At the PBEsol level, ordered Ba₀.₅Ca₀.₅TiO₃ (P4/mmm, no. 123) shows a unit-cell parameter a of 3.918 Å, a c lattice constant of 7.817 Å, a density of 5.109 g cm⁻³, a mean NN distance of 2.099 Å, a shortest Ba nearest-neighbour distance of 2.770 Å and a first-shell Ba bond distance (max.) of 2.845 Å.
At the MACE-MPA-0 (machine-learned potential) level, Ba₂ZrSnO₆ (Fm-3m, no. 225) (at p = 8 GPa) shows a cell volume per atom of 14.3 Å³ per atom.
According to CHGNet 0.3.0 (machine-learned potential), a two-dimensional structure of GeS (biaxial in-plane strain ε = -0.5%) has a lowest q = 0 optical phonon frequency ν_opt (minus sign if imaginary) of 32.52 cm⁻¹.
At the rev-vdW-DF2 level, NaCl-type CdS shows a cell volume per atom of 20.4 Å³ per atom. Measurements on CdS (F-43m) find a volume of 24.81 Å³/atom (diffraction).